a learned potential, on a structure that the potential relaxed and DFT didn't predicts that ScMnSb (P-62m) has a volume by a learned potential, on a structure that it relaxed and DFT didn't of 19.57 Å³ per atom, a formation energy by a learned potential, on a structure that it relaxed and DFT didn't of -0.602 eV per atom and an energy above rivals by a learned potential, on a structure that it relaxed and DFT didn't of 107 meV per atom.
r2SCAN+rVV10 gives SnAs2S (Pmn21) an energy of formation of -0.25 eV/atom.
HSE06 predicts that α-GeSe (Pnma) has a calculated least direct gap of 0.34 eV. In experiments on GeSe (Pnma), the smallest direct gap is 1.21 eV (orthorhombic layered, 300 K, photoreflectance).
r2SCAN+rVV10 predicts that HgSb2O6 (P-31m) has an energy of formation of -1.34 eV/atom.
PBEsol predicts that Tb2Ir2CuBe (C2/m) has an energy to lift an f electron into the empty bands, in the Hubbard-I limit of 1.9 eV.
r2SCAN predicts that Cd3Ni4O8 (R-3m) has a largest atomic moment of 1.63 μB, a magnetisation of 0.00 T and a lead of parallel spins over the best other order of -10 meV per magnetic atom.
r2SCAN gives HfRu3B (P4/mbm) a volume of 13.3 Å³/atom.
PBE predicts that YSc4Rh (Cmcm) has an energy of formation of -0.31 eV/atom.